With MGGAC, we obtain for orthorhombic Nb₂Mo₂CN₃ in Pmm2, orthorhombic (cell parameters taken from Ta₂Nb₂CN₃) a computed energy gap of 0.00 eV.
Calculations on chalcopyrite InAgTe₂ ((100) plane strained biaxially by -2.4%, remaining dimensions unchanged) with HSE06 hybrid DFT yield a computed energy gap of 1.08 eV. Experiment gives unstrained InAgTe2 (I-42d) a band gap of 0.96 eV.
With rSCAN, we obtain for cubic CdSiF₆ in Fm3̄m, cubic (under 16 GPa pressure) a computed energy gap of 7.18 eV.
Calculations on Pd6Au2CdAg3 in I4mm with r2SCAN meta-GGA yield a computed energy gap of 0.00 eV.
With HLE16, we obtain for monoclinic Ca₄H₆BrCl in C2/m, monoclinic (ε_biax = -0.75% in the (010) plane) a computed energy gap of 2.13 eV.
Calculations on tetragonal ZnBeS₂ in P4̄m2, tetragonal (ε_[001] = +1.5%, uniaxial) with mBEEF yield a computed energy gap of 3.89 eV.
Calculations on MgCdSi2Sb3P in P1 with HISS+SOC yield a computed energy gap of 1.46 eV.
With DD-r2SCANH, we obtain for orthorhombic SiCN₂ in Pmn2₁, orthorhombic a computed energy gap of 3.36 eV.